Computed values

Q: What does DFT-r2SCAN give for Pt4Zn11Al [P4/mmm]?
A: The shear modulus is 64 GPa and the Young's modulus is 168 GPa.

Task: estimate the DFT-r2SCAN result for GdBO3 [R-3c].
Answer: magnetic moment 0.00 μB per atom
In experiments on GdBO3 (C2/c), the saturation moment per atom is 1.32 μB (powder, 2 K, magnetisation saturated in 9 T).

Task: estimate the r2SCAN+rVV10 result for Ca<sub>2</sub>ZrTe<sub>4</sub> [#55].
Answer: calculated least direct gap 0.48 eV

Task: estimate the r2SCAN+rVV10 result for the point defect V<sub>O</sub><sup>×</sup> in Ba<sub>3</sub>AuO<sub>4</sub> [#139] (O-rich regime).
Answer: formation energy 2.43 eV

Q: What does HSE06 with spin-orbit coupling where it matters, over all directions give for Cd<sub>2</sub>BeTe<sub>3</sub> [#36] (carriers: electrons)?
A: The electron effective mass is 0.15 electron masses.

Q: What does DFT-r2SCAN give for RbRu<sub>2</sub>O<sub>6</sub> [#162]?
A: The density is 4.40 g/cm³, the energy above competing phases is 30 meV/atom, the cohesive energy is 4.57 eV/atom and the states at Fermi level is 0.19 per eV per atom.

Q: What does DFT-r2SCAN give for La<sub>2</sub>FeAlO<sub>6</sub> [#155]?
A: The formation energy is -3.18 eV per atom.

Q: What does DFT-r2SCAN give for a (130)-oriented Ac<sub>3</sub>BC<sub>2</sub>N surface [#63]?
A: The surface energy is 0.66 J/m².